Simulation summary

| compound | space group | system | theory | remark | result | observed |
|---|---|---|---|---|---|---|
| Cd<sub>2</sub>TiSnO<sub>6</sub> | R3, rhombohedral | +1.6% biaxial strain parallel to (0001) | PET-MAD-S 1.6 (machine-learned potential) | - | energy relative to the unstrained cell 6.277 meV/atom; mean in-plane stress, positive in tension 5.072 GPa | - |
| ZrTiCl8 | P2 | +1.5% biaxial strain in the (001) plane | DFT-HSE06 | - | calculated band gap 3.70 eV | - |
| matlockite-type BiOCl | - | under 6 GPa | PBE+D3(BJ) | - | lattice constant a 3.852 Å; lattice constant c 6.971 Å; density 8.362 g/cm³; mean distance to the nearest neighbour 2.537 Å; shortest distance from O to its first shell of neighbours 2.305 Å; longest distance from O to its first shell of neighbours 2.305 Å | BiOCl (P4/nmm) at ambient pressure: a = 3.886 Å (powder), density 7.7 g/cm³ (298 K) |
| AlB<sub>3</sub>N<sub>3</sub>Sb | Imm2, orthorhombic | - | DFT (LDA) | doubtful: it includes the strain energy of another functional's geometry | energy of formation -0.55 eV/atom | - |
| bütschliite K<sub>2</sub>CaC<sub>2</sub>O<sub>6</sub> | - | -3% biaxial strain parallel to (0001) | PBE+D4 | - | hole mass (harmonic mean over directions) 2.083 m_e | - |
| CaTiO<sub>3</sub> | R-3, rhombohedral | - | DFT-PBE | - | calculated smallest direct gap 3.650 eV | CaTiO3 (orthorhombic perovskite, Pnma): smallest direct gap 3.5 eV (Gamma-Gamma, approximate) |
| BiSbSeTe2 | R3m | +3.6% biaxial strain in the (0001) plane | PBEsol+D3(BJ) | - | energy relative to the unstrained cell 16.74 meV/atom; mean in-plane stress, positive in tension 2.438 GPa | - |
| MgAl | R-3m, rhombohedral | - | DFT-PBEsol | - | volume 19.1 Å³/atom | - |
| Y<sub>2</sub>O<sub>3</sub> | R-3c, rhombohedral | - | RPBE | doubtful | hole mass (harmonic mean over directions) 2.219 m_e | - |
| EuSrSeTe | R3m, rhombohedral | uniaxially strained by -4.5% along [0001] | MACE-MPA-0 (machine-learned potential) | - | energy relative to the unstrained cell 10.01 meV/atom; uniaxial stress, positive in tension -2.052 GPa | - |
| Ga4Te2SeS | - | sheet, +2.4% biaxial strain in its plane | HSE06@PBE | - | calculated band gap 1.97 eV | - |
| BaCoAgIn<sub>2</sub> | I4mm, tetragonal | - | LAK | doubtful | net moment 0.40 μB/atom | - |
| Al<sub>3</sub>InN<sub>4</sub> | Pm-3m, cubic | under 9 GPa | PBEsol+D3(BJ) | - | calculated smallest direct gap 3.628 eV | - |
| rh-In<sub>2</sub>O<sub>3</sub> | - | ε<sub>biax</sub> = +2% in the (0001) plane, all other strains zero | PET-OMat-S (machine-learned potential) | - | energy relative to the unstrained cell 12.18 meV/atom; mean in-plane stress, positive in tension 7.007 GPa | - |
| Ta<sub>3</sub>NbC<sub>4</sub> | Pm-3m, cubic | - | DFT-PBE | - | bulk modulus 321 GPa | - |
| TiSiC<sub>2</sub> | P3m1, trigonal | lattice parameters set to HfSiC<sub>2</sub> values | GW (G₀W₀@PBE) | - | calculated smallest direct gap 1.504 eV | - |